First-principles data

MACE-MPA-0 (machine-learned potential) run on monoclinic GeO7Sc2Si (space group Cm, no. 8) finished: Voigt–Reuss–Hill shear modulus = 59.84 GPa, Hill-averaged Young's modulus = 158.2 GPa
PBEsol run on rhombohedral Al2As5BGaIn (space group R3m, no. 160) finished: formation energy from the elements = -0.12 eV/atom
LDA run on YAlO3 (space group R-3c) finished: mean atomic volume = 9.8 Å3/atom [measured: YAlO3 (P63/mmc): volume 12.34 Å³/atom (diffraction)]
HSE06 run on rhombohedral Li2NbO6Ta (space group R3, no. 146) finished: calculated electronic band gap = 4.98 eV
r2SCAN+D3(BJ) run on hexagonal germanium carbide (space group P6_3/mmc, no. 194) (remark: doubtful) finished: lowest zone-center optical phonon frequency (negative if imaginary) = 51.27 cm⁻¹
optB88-vdW run on tetragonal CaPbTe2 (space group P4/mmm, no. 123), (001) biaxial strain, ε_∥ = +2.4%, ε_⊥ = 0 finished: hole conductivity effective mass (directional harmonic mean) = 0.189 m_e, E(ε) − E(0) = 11.99 meV per atom, mean in-plane normal stress in the tension-positive convention = 2.166 GPa
PBE run on L12 Fe3Pt, at 3 GPa finished: mean atomic volume = 12.8 Å3/atom [measured: Fe3Pt (Pm-3m) at ambient pressure: volume 12.97 Å³/atom (diffraction)]
WC run on trigonal Au2NiO4Sc (space group P-3m1, no. 164) (remark: not the ground state) finished: DOS within ~0.2 eV of E_F = 0.307 states/eV per atom, electron spin polarization in an energy window around E_F = 84.47 %, maximum spin magnetic moment on a single atom = 0.873 Bohr magnetons
PET-MAD-S 1.6+D3(BJ) (machine-learned potential) run on zirconium diselenide, freestanding sheet, +6% in-plane uniaxial strain perpendicular to the shortest lattice vector finished: E(ε) − E(0) = 29.69 meV per atom, uniaxial stress as force per unit width (positive for tension) = 3.716 N/m
GFN1-xTB (tight binding) run on trigonal GeSi5 (space group P3m1, no. 156), +2% axial strain in the [0001] direction finished: calculated electronic band gap = 0.36 eV
PBE run on Br2HfN2Zr, freestanding sheet, +1.5% in-plane uniaxial strain perpendicular to the shortest lattice vector finished: average electron effective mass = 0.60 m_e
HSE06 run on KSrCO3F (space group P-6m2) finished: calculated smallest direct gap = 5.811 eV [measured: optical gap 6.36 eV (single crystal, UV transmission cut-off wavelength)]
PBE run on monoclinic Al2GaN2P (space group P2_1, no. 4), +3% axial strain in the [100] direction finished: hole conductivity effective mass (directional harmonic mean) = 0.472 m_e, E(ε) − E(0) = 8.046 meV per atom, uniaxial stress σ (positive in tension) = 6.385 GPa
revPBE+D3 run on antifluorite copper(I) telluride (remark: doubtful) finished: DOS within ~0.2 eV of E_F = 0.057 states/eV per atom
PBE run on NaGe2N3 (space group Cmc21), -2.25% uniaxial strain along [010], other dimensions held finished: E(ε) − E(0) = 4.801 meV per atom, uniaxial stress σ (positive in tension) = -5.505 GPa
PET-OMat-S (machine-learned potential) run on rhombohedral Hf2N5Ti3 (space group R-3m, no. 166), +1.6% axial strain in the [0001] direction finished: mean atomic volume = 10.5 Å3/atom
SevenNet-l3i5 (machine-learned potential) run on cubic O3SrV, at 12 GPa finished: bulk elastic modulus = 259 GPa
MACE-MPA-0 (machine-learned potential) run on Cd3HgSe2Te2 (space group Pmm2), -3% biaxial strain in the (001) plane finished: E(ε) − E(0) = 6.984 meV per atom, mean in-plane normal stress in the tension-positive convention = -1.115 GPa
r2SCAN run on tetragonal FeGa2Te4 (space group P-42m, no. 111), under biaxial strain of +3% in the (001) plane (remark: not the ground state) finished: DOS within ~0.2 eV of E_F = 0.044 states/eV per atom, electron spin polarization in an energy window around E_F = -33.73 %, maximum spin magnetic moment on a single atom = 3.259 Bohr magnetons
PBEsol run on orthorhombic Fe3MnPd2Pt2 (space group Pmmm, no. 47), -2.4% axial strain in the [100] direction finished: lattice parameter a = 3.563 Å, length of lattice vector b = 3.914 Å, lattice constant c = 7.729 Å, theoretical density = 12.71 g/cm³, ⟨d_NN⟩ = 2.597 Å, minimum first-shell coordination distance d_min of Mn = 2.562 Å
MACE-MPA-0 (machine-learned potential) run on InNbO4 (space group Cmmm) (remark: without LO-TO splitting) finished: top zone-centre optical mode = 736 cm⁻¹ [measured: InNbO4 (P2/c): highest zone-centre phonon 817 cm⁻¹ (powder, Raman spectroscopy)]
LAK run on monoclinic As5In8P3 (space group P2, no. 3) (remark: doubtful: it includes the strain energy of another functional's geometry) finished: formation energy from the elements = -0.45 eV/atom
PBE run on V2CrN3 (space group Immm) (remark: doubtful) finished: mean atomic volume = 8.8 Å3/atom
LDA run on orthorhombic BiCuH4 (space group Cmmm, no. 65), at 2 GPa finished: DOS within ~0.2 eV of E_F = 0.237 states/eV per atom